Calculated properties

According to rev-vdW-DF2, orthorhombic AlB₃N₄ [Imm2, No. 44] (at a pressure of 1 GPa) has a calculated Eg of 2.39 eV. At the DFT (PBE) level, monoclinic SnTiSr₂O₆ [C2/m, No. 12] shows a volume per atom of 12.9 Å³ per atom. According to r2SCAN meta-GGA, KNiZrF7 [Cmcm] has a maximum site-projected spin moment of 1.790 μB. At the PET-MAD-S 1.6 (machine-learned potential) level, orthorhombic Al₆InN₅As₂ [Imm2, No. 44] shows a volume per atom of 13.8 Å³ per atom. At the DFT (PBEsol) level, orthorhombic NiHfGe₂ [Pmn2₁, No. 31] (uniaxial strain ∥ [001]: +2.4%) shows a volume per atom of 15.8 Å³ per atom. At the DFT (PBE) level, PbSnSe2 [R-3m] (at 2 GPa) shows a volume per atom of 28.2 Å³ per atom. At the DFT-LDA level, trigonal Zn₃Sn₅S₇Se [P3m1, No. 156] shows a calculated direct band gap of 0.664 eV. According to PBE+U, rhombohedral NiCdO₂ [R-3m, No. 166] has an effective mass of electrons of 0.18 m₀. According to PET-OMat-S (machine-learned potential), tetragonal B₄SbAs₂P [P-42m, No. 111] has a heat of formation of 0.07 eV atom⁻¹. According to SevenNet-l3i5 (machine-learned potential), rhombohedral Co₃IrGeSi₃ [R3, No. 146] (at a pressure of 5 GPa) (remark: without LO-TO splitting) has a highest phonon wavenumber at q = 0 (without LO–TO splitting) of 409 cm^-1. At the DFT (PBEsol) level, Mg2Zn3O5 [Imm2] (-1.5% uniaxial strain along [100]) (remark: doubtful) shows a hole effective mass (harmonic mean over directions) of 0.769 m₀. At the DFT (PBEsol) level, orthorhombic AgW [Cmmm, No. 65] (at a pressure of 7.5 GPa) shows a first-shell W bond distance (max.) of 3.175 Å and a ΔV/V0 of -3.556 %. According to DFT (PBE), trigonal ordered In₀.₅Ga₀.₅Sb [P3m1, No. 156] (remark: doubtful) has a C44 of 18.61 GPa, an isotropic Poisson ratio (VRH) of 0.261, an empirically estimated Vickers hardness of 3.402 GPa, a longitudinal sound speed in the polycrystalline material of 3.608 km/s, a polycrystalline transverse sound velocity of 2.053 km/s and an elastic-constant Debye temperature TD of 211.3 K. At the r2SCAN+rVV10 level, graphite (C) [P63/mmc] shows a volume per atom of 8.7 Å³ per atom. Experimentally, it has a volume of 8.82 Å³/atom (diffraction). At the revPBE level, an atomically thin sheet of ZrNCl (in-plane εxx = εyy = -1.2%) shows an ionization potential of 6.31 eV. According to PW91, wurtzite SiC (hexagonal wurtzite as starting point) has a calculated Eg of 2.35 eV. Experimentally, it has a band gap of 3.2 eV (2H). According to DFT-LDA, cubic CsPbF3 [Pm-3m] (-1% uniaxial strain along [111]) has a strain energy of 0.311 meV/atom and a uniaxial stress (+ tensile, − compressive) of -0.277 GPa. At the DFT (PBEsol) level, rhombohedral InScO₃ [R32, No. 155] (biaxially strained by -3% in the (0001) plane) shows a strain energy of 23.50 meV/atom and a mean in-plane stress (negative in compression) of -10.16 GPa. At the r2SCAN meta-GGA level, IrPt7Si8 [Pm] (-3% biaxial strain in the (100) plane) shows an electronic DOS in a window of about ±0.4 eV centered on the Fermi energy of 0.229 states/eV per atom, a strain energy of 31.21 meV/atom and a mean in-plane stress (negative in compression) of -11.48 GPa. At the r2SCAN+D3(BJ) level, cubic ordered GaP₀.₅As₀.₅ [F-43m, No. 216] (remark: doubtful: it includes the strain energy of another functional's geometry) shows a total energy with respect to the P-4m2-ordered phase of 1.496 meV/atom. At the PET-OMat-S (machine-learned potential) level, Pb2Zr2Se3Te3 [Amm2] shows a lowest zone-center optical phonon frequency (negative if imaginary) of -56.57 cm^-1. At the SCAN level, monoclinic Na3YCl6 [P21/c] shows a calculated Eg of 5.79 eV. According to DFT (PBEsol), cubic ScH₂ [Fm-3m, No. 225] (fixed LuH₂ cell) has an average nearest-neighbor distance of 2.149 Å and a ⟨d⟩ from the Sc site to its 8 NNs of 2.149 Å. At the DFT-LDA level, CaSrZr2O6 [Cmmm] shows a calculated direct band gap of 3.255 eV.